* LiGeBO4 (space group #82): r²SCAN ordinary refractive index 1.691, n_c 1.702; vs experiment: refractive index 1.6857 (at 589 nm, middle principal value), refractive index 1.6914 (at 589 nm, greatest principal value)
* SrBi2Al2O7 (space group #155): r²SCAN ordinary refractive index 1.899, n_c 1.755
* Ta3SBr7 (space group #8): r2SCAN and r2SCAN+rVV10 refractive index n_z for z-polarised light 2.112, refractive index for light polarized along the a axis 2.586, refractive index n_b (E ∥ b) 2.596
* Ag2CdSiS4 (space group #121): r²SCAN ordinary refractive index 2.410, n_c 2.444
* Bi2WO6 (space group #41): r²SCAN refractive index for light polarized along the a axis 2.392, refractive index n_b (E ∥ b) 2.396, n_c 2.349
* GeSiON2 (space group #4): r²SCAN index of refraction (polarization at polar angle 57° from z, azimuth 180° from x) 1.806, index of refraction (polarization at polar angle 33° from z, azimuth 0° from x) 1.878, refractive index n_b (E ∥ b) 1.913
* Sc3VO7 (space group #20): r²SCAN refractive index for light polarized along the a axis 2.371, refractive index n_b (E ∥ b) 2.436, n_c 2.420
* AgAlSiSe4 (space group #82): r²SCAN ordinary refractive index 2.536, n_c 2.490
* Ag2ScAlTe4 (space group #82): r²SCAN ordinary refractive index 2.779, n_c 2.773
* ZnP2O6 (space group Cc): r²SCAN index of refraction (polarization at polar angle 4° from z, azimuth 180° from x) 1.570, refractive index n_b (E ∥ b) 1.576, index of refraction (polarization at polar angle 86° from z, azimuth 0° from x) 1.579; vs experiment: ZnP2O6 (amorphous): refractive index 1.526 (at 546.06 nm, melt-quenched glass)
* In2TeO6 (space group #150): r²SCAN ordinary refractive index 2.020, n_c 1.970
* ordered Mg0.5Cd0.5Se (space group #26): r²SCAN refractive index for light polarized along the a axis 2.262, refractive index n_b (E ∥ b) 2.253, n_c 2.273
* Ag2ZnSiO4 (space group #82): r²SCAN ordinary refractive index 2.035, n_c 1.993
* Ta2Ir2GaSb (space group #122): r²SCAN ordinary refractive index 4.111, n_c 4.102
* defect chalcopyrite CdAl2Se4 (space group I-4): r2SCAN and r2SCAN+rVV10 ordinary refractive index 2.375, n_c 2.353
* La3MgAlS7 (space group #173): r²SCAN ordinary refractive index 2.461, n_c 2.425
* Mg2InTaO6 (space group #146): r²SCAN ordinary refractive index 1.999, n_c 1.975
* Mg2AsPO7 (space group #8): r²SCAN refractive index n_b (E ∥ b) 1.657, index of refraction (polarization at polar angle 9° from z, azimuth 0° from x) 1.664, index of refraction (polarization at polar angle 81° from z, azimuth 180° from x) 1.701
* YAs3O9 (space group #9): r²SCAN index of refraction (polarization at polar angle 22° from z, azimuth 0° from x) 1.647, refractive index n_b (E ∥ b) 1.665, index of refraction (polarization at polar angle 68° from z, azimuth 180° from x) 1.681
* Mg2TaN3 (space group #36): r²SCAN refractive index for light polarized along the a axis 2.208, refractive index n_b (E ∥ b) 2.170, n_c 2.253
* MgIn2TiO6 (space group #146): r²SCAN ordinary refractive index 2.160, n_c 2.074
* CuGaI4 (space group #82): r²SCAN ordinary refractive index 2.170, n_c 2.275
* HgAsP (space group R3m): r2SCAN and r2SCAN+rVV10 ordinary refractive index 3.841, n_c 3.247
* defect chalcopyrite CdGa2Te4: r²SCAN ordinary refractive index 2.940, n_c 2.966; vs experiment: refractive index 3 (spectroscopic ellipsometry)
* In4Se3S (space group P63mc): r²SCAN ordinary refractive index 2.665, n_c 2.569
* Rb2Be2Si2O7 (space group #34): r²SCAN refractive index for light polarized along the a axis 1.555, refractive index n_b (E ∥ b) 1.538, n_c 1.555
* TlTbP2Se6 (space group #4): r²SCAN refractive index n_b (E ∥ b) 2.728, index of refraction (polarization at polar angle 61° from z, azimuth 180° from x) 2.728, index of refraction (polarization at polar angle 29° from z, azimuth 0° from x) 2.771
* Mg2HgSe3 (space group #9): r²SCAN refractive index n_b (E ∥ b) 2.351, index of refraction (polarization at polar angle 87° from z, azimuth 180° from x) 2.359, index of refraction (polarization at polar angle 3° from z, azimuth 0° from x) 2.391
* epsilon-InSe (space group P-6m2): r²SCAN ordinary refractive index 2.710, n_c 2.645
* ordered InTe0.5S2.5 (space group #1): r²SCAN index of refraction (polarization at polar angle 70° from z, azimuth 43° from x) 2.205, index of refraction (polarization at polar angle 74° from z, azimuth 139° from x) 2.566, index of refraction (polarization at polar angle 26° from z, azimuth −95° from x) 2.714
* SrTa4O11 (space group #182): r²SCAN ordinary refractive index 2.164, n_c 2.226
* AgInGeSe4 (space group I-4): r2SCAN and r2SCAN+rVV10 ordinary refractive index 2.655, n_c 2.678